DFT results

PBEsol run on La8P3NS3 in R-3m finished: enthalpy of formation = -1.7 eV/atom
PET-OMat-S (machine-learned potential) run on IrCo4Al5 in Cmmm, (010) surface, 10.1 Å film finished: surface energy per unit area = 2.1 J/m²
r2SCAN run on cubic AuCu₄In in F4̄3m, #216, Ge at the In position, 1 of 4 replaced finished: cell parameter a = 6.937 Å, avg. dopant–NN distance (16 neighbors) = 2.898 Å, relative change in mean atomic volume = -1.050 %
TASK run on CsAuF4 in C2/m, Co substituting for Au (site 2 of 2), 1 in 4 finished: total spin magnetic moment of the cell = 4 μ_B, highest spin magnetic moment among all atomic sites = 3.221 μ_B
r2SCAN run on tetragonal TaMnIrRh in I4̄m2, #119, Cr at the Mn position, 1 of 8 replaced (remark: doubtful: it relaxed to a cell whose proportions differ from the given one's by over 8%) finished: density of states within about 0.4 eV of the Fermi energy = 0.512 states/eV per atom, near-E_F spin polarization = -6.01 %, total spin magnetic moment of the cell = 0.942 μ_B, highest spin magnetic moment among all atomic sites = 4.035 μ_B
LDA run on Ga8As5Sb3 in Pmm2, neutral Ga vacancy (site 3 of 6), 32-atom cell, from the pure elements (remark: doubtful: it includes the strain energy of another functional's geometry) finished: ΔE_f = 3.0 eV
r2SCAN run on arsenopyrite-type rhodium diantimonide finished: mean atomic volume = 22 Å^3/atom; vs measured: volume = 21.58 Å³/atom (diffraction)
N12-SX run on orthorhombic Al₃BP₃As in Pmm2, #25, (010) surface plane, 9.3 Å thick film finished: ionization potential = 5.3 eV
HSE06+D3 run on monoclinic SnZrBr₆ in C2/m, #12, 2D form, 2-layer stack finished: computed electronic band gap = 2.7 eV
PBEsol run on rhombohedral Sc₃GaO₆ in R3̄, #148, Ge at the Ga position (site 1 of 2), 1 of 4 replaced finished: substitutional energy = 2.5 eV
r2SCAN run on monoclinic Sc₅ZrSb₆ in C2/m, #12, (010) surface plane, 6.1 Å thick film finished: avg. NN distance r_NN = 2.877 Å, film thickness measured between the outermost atomic centers = 4.445 Å, minimum distance between any two atoms = 2.809 Å
r2SCAN+rVV10 run on ScVAu4 in P4/mmm, Zn substituting for Au (next to 5 Au, 4 Sc and 1 V), 1 in 16 finished: density of states within about 0.4 eV of the Fermi energy = 0.434 states/eV per atom, near-E_F spin polarization = 33.15 %, total spin magnetic moment of the cell = 7.65 μ_B, highest spin magnetic moment among all atomic sites = 2.211 μ_B
r2SCAN+D4 run on tetragonal Cs₂CuAuI₆ in I4/mmm, #139 (remark: doubtful: it includes the strain energy of another functional's geometry) finished: enthalpy of formation = -1.0 eV/atom
r2SCAN run on hexagonal Mn₂ZnC in P6₃/mmc, #194, (101̄0) surface plane, 12.2 Å thick film finished: density of states within about 0.2 eV of the Fermi energy = 0.410 states/eV per atom, near-E_F spin polarization = -34.20 %, highest spin magnetic moment among all atomic sites = 3.434 μ_B
LDA run on trigonal TeP₂O₆ClF in P3, #143 (remark: doubtful: it includes the strain energy of another functional's geometry) finished: enthalpy of formation = -2.0 eV/atom
HSE06 run on monoclinic MgCd₃Zn₂O₆ in Cm, #8, Mn at the Zn position (site 1 of 2), 1 of 4 replaced finished: computed E_LUMO − E_HOMO = 1.116 eV, total spin magnetic moment of the cell = 5 μ_B, highest spin magnetic moment among all atomic sites = 4.242 μ_B
PBEsol run on cubic PtZn₃ in Pm3̄m, #221, neutral O interstitial, 32-atom supercell, Pt-rich conditions (remark: doubtful) finished: ΔE_f = -1.4 eV
PET-OMAD-S (machine-learned potential) run on hexagonal Ni₇B₃ in P6₃mc, #186, neutral Ni vacancy (site 3 of 3), 40-atom supercell, B-rich conditions finished: ΔE_f = 1.2 eV
MACE-MPA-0 (machine-learned potential) run on Ti6NO2 in P-31m, (11-20) surface, 7.7 Å film finished: surface energy per unit area = 2.2 J/m²
HSE06 run on orthorhombic BeCd₂SeTe₂ in Imm2, #44, (010) surface plane, 6.4 Å thick film finished: ionization potential = 5.4 eV
HSE06 run on orthorhombic AgSbSe in Pnma, #62, (010) surface plane, 4.3 Å thick film finished: CBM depth below vacuum = 4.5 eV
r2SCAN run on tetragonal Ba₂Ag₄Bi₃Sb in P4̄m2, #115, neutral Ba vacancy, 30-site supercell finished: mean outward relaxation of the nearest neighbours around the defect = -0.012 Å, largest atomic shift in the host crystal = 0.059 Å
r2SCAN run on In2Si2O7 in C2/m, Mn substituting for In, 1 in 6 finished: computed maximum gap around the Fermi energy = 1.256 eV, computed E_LUMO − E_HOMO = 1.256 eV
vdW-DF-C09 run on trigonal Ti₉In₃O₂ in P3̄m1, #164 finished: density of states within about 0.4 eV of the Fermi energy = 1.072 states/eV per atom
r2SCAN run on orthorhombic Ga₄NP₂Sb in Pmm2, #25, Se at the Sb position, 1 of 4 replaced finished: substitutional energy = -1.3 eV
PBEsol run on tetragonal LuAu₄ in I4/m, #87, (110) surface plane, 14.1 Å thick film finished: E_vac − E_F = 4.9 eV
PBEsol run on Nb2O2F3 in C2/c, (001) surface, 5.4 Å film finished: E_vac − E_F = 4.7 eV
PBEsol run on FrRhF6 in R-3, (11-20) surface, 12.0 Å film finished: magnetic moment = 0.2 μB/atom
PET-OMat-S (machine-learned potential) run on orthorhombic Sc₂GaAl₂N₅ in Imm2, #44, neutral Al antisite on the Sc site (site 1 of 2), relative to the pure elements, supercell of 50 atoms finished: ΔE_f = 0.3 eV
r2SCAN run on monoclinic Y₄Ir₄Ga in C2/m, #12, neutral Ir vacancy (10-fold site), 27-site supercell finished: density of states within about 0.4 eV of the Fermi energy = 0.560 states/eV per atom
PBEsol run on orthorhombic La₂RuFeSi₄ in Amm2, #38, (010) surface plane, 4.2 Å thick film finished: avg. NN distance r_NN = 2.399 Å, film thickness measured between the outermost atomic centers = 3.459 Å, minimum distance between any two atoms = 2.349 Å
r2SCAN run on orthorhombic Zr₂TiN in Immm, #71, (010) surface plane, 6.1 Å thick film finished: E_vac − E_F = 3.2 eV